First-principles data

When AlScMgSe4 in Imma, No. 74 is calculated with r2SCAN, the volume is 23.3 Å³/atom.

We ran r²SCAN+U on ZrAu2NiO4 in Pm, No. 6 and found that its density is 9.67 g/cm³, its energy above competing phases is 94 meV/atom and its states at Fermi level is 0.28 per eV per atom.

In experiments on FeB (Pnma), the band gap is 0 eV (a metal, no gap). We ran r²SCAN+DMFT at 600 K with a fixed double counting, paramagnetic on FeB in Cmcm, No. 63 (double counting: fixed, bands: r2scan, kelvin: 600) and found that its paramagnet's gap by DMFT is 0.0 eV, its paramagnet's largest lasting local moment along one axis by DMFT is 0.66 μB and its largest instantaneous local moment along one axis by DMFT is 1.78 μB.

We ran r²SCAN+rVV10 on WSnO3 in R-3, No. 148 and found that its energy of formation is -1.79 eV/atom.

When CoMgS2 in Pna21, No. 33 is calculated with r²SCAN+rVV10, the density is 3.01 g/cm³, the energy above competing phases is 78 meV/atom and the cohesive energy is 4.26 eV/atom.

When Ti6AlSb in Pm-3 is calculated with PBEsol, the volume is 16.7 Å³/atom.

When Al2CoMn in P42/mmc, No. 131 is calculated with r2SCAN, the net moment is 0.48 μB/atom.

We ran r²SCAN+rVV10 on ZrCaN2 in R-3m, No. 166 and found that its net moment is 0.00 μB/atom.

When Sn2Cu2O5 in P1, No. 1 is calculated with r²SCAN+rVV10, the density is 7.11 g/cm³, the energy above competing phases is 66 meV/atom and the cohesive energy is 4.69 eV/atom.

As measured, TiFe2O5 (pseudobrookite, Cmcm) has a formation enthalpy of -1753.5 kJ/mol (298 K). We ran HSE06 on TiFe2O5 in Cc, No. 9 and found that its energy of formation is -2.24 eV/atom.

We ran r²SCAN+U on MnCd2O4 in Pbam, No. 55 (remark: the magnetic order is undecided) and found that its largest atomic moment is 2.72 μB, its magnetisation is 0.44 T and its lead of parallel spins over the best other order is 0.0 meV per magnetic atom.

We ran PBEsol on LaYCo2Ru2 in P-4m2 (remark: the magnetic order is undecided) and found that its net moment is 0.00 μB/atom.

When Sr6O14 in P-1, No. 2 is calculated with r2SCAN, the theoretical least direct gap is 0.86 eV.

When TiAlSc16Fe3Cu15O38N in P3, No. 143 is calculated with r²SCAN+U, the energy of formation is -2.61 eV/atom.

When Zr6Si in I4/mcm, No. 140 is calculated with r2SCAN, the energy of formation is -0.28 eV/atom.

When Ru2HfSe6 in Pm, No. 6 is calculated with PET-MAD, harmonic, on a structure that the potential relaxed and DFT didn't, the lowest optical phonon at Γ (negative if imaginary) by a learned potential is 9 cm⁻¹, the highest phonon at Γ without the LO shift by a learned potential is 293 cm⁻¹, the lowest phonon among the waves that double the cell (negative if imaginary) by a learned potential is 4 cm⁻¹, the most imaginary phonon (negative, or 0 if there is none) by a learned potential is 0 cm⁻¹, the top of the phonon spectrum by a learned potential is 293 cm⁻¹ and the mean phonon frequency by a learned potential is 173 cm⁻¹.

When Cd3Cu7Ni5Sc3 in P63mc, No. 186 is calculated with r²SCAN+rVV10, the density is 8.19 g/cm³, the energy above competing phases is 10 meV/atom, the cohesive energy is 4.17 eV/atom and the states at Fermi level is 0.58 per eV per atom.

We ran r2SCAN on TiBeLiF7 in R3, No. 146 and found that its volume is 15.2 Å³/atom.

In the lab, BaS2 (C2/c) shows a volume of 29.04 Å³/atom (diffraction). When BaS2 in I4/mmm, No. 139 is calculated with r2SCAN, the volume is 28.9 Å³/atom.

We ran r²SCAN with spin-orbit coupling, self-consistent on Be2CoFe4Si in I4/mcm, No. 140 and found that its self-consistent anisotropy constant K in r2SCAN is 0.20 MJ/m³ and its self-consistent anisotropy energy per magnetic atom in r2SCAN is 0.020 meV.

We ran AFQMC on cohesion (against r²SCAN) on AlScO3 in R3c, No. 161 and found that its correction by AFQMC to the cohesive energy is -0.05 eV per atom.

When VSnO2 in Pc, No. 7 is calculated with r²SCAN+U+rVV10, the energy of formation is -1.90 eV/atom.

In the lab, Y2O3 (cubic, Ia-3) shows a band gap of 5.6 eV. When monoclinic Y2O3 in C2/m, No. 12 (spin-restricted) is calculated with r2SCAN, the theoretical least direct gap is 4.78 eV.

When PbMnZrO5 in Pbam is calculated with r²SCAN+U+rVV10, the volume is 13.1 Å³/atom.

When Co5Mn2Ca in P-3m1, No. 164 is calculated with r2SCAN (remark: the magnetic order is undecided), the largest atomic moment is 3.50 μB, the magnetisation is 1.51 T, the size of the spin polarisation at Fermi level is 26 % and the lead of parallel spins over the best other order is 0.0 meV per magnetic atom.

When MgK2SiO4 in C2221, No. 20 is calculated with r2SCAN, the density is 2.70 g/cm³, the energy above competing phases is 10 meV/atom and the cohesive energy is 5.09 eV/atom.

We ran r²SCAN+rVV10 on Co3Ga2 in R-3m (remark: the magnetic order is undecided) and found that its net moment is 0.68 μB/atom.

Measurements on MnSi (P213) find a density of 5.9 g/cm³ (given as specific gravity). We ran r2SCAN on MnSi in Cmcm, No. 63 and found that its density is 5.57 g/cm³, its energy above competing phases is 132 meV/atom, its cohesive energy is 4.15 eV/atom and its states at Fermi level is 0.53 per eV per atom.

We ran r²SCAN+rVV10 on WSe5 in P21, No. 4 and found that its net moment is 0.00 μB/atom.

When NiZnCu2O5 in R-3m, No. 166 is calculated with r²SCAN+U (remark: the magnetic order is undecided), the largest atomic moment is 1.56 μB, the magnetisation is 0.26 T, the size of the spin polarisation at Fermi level is 100 % and the lead of parallel spins over the best other order is -140 meV per magnetic atom.

When the (011) facet of NiFeGe in Cmcm, No. 63 is calculated with r2SCAN, the work function is 4.61 eV.

We ran r2SCAN on Ti2Co3RhIn2 in P4/nmm (remark: the magnetic order is undecided) and found that its net moment is 0.14 μB/atom.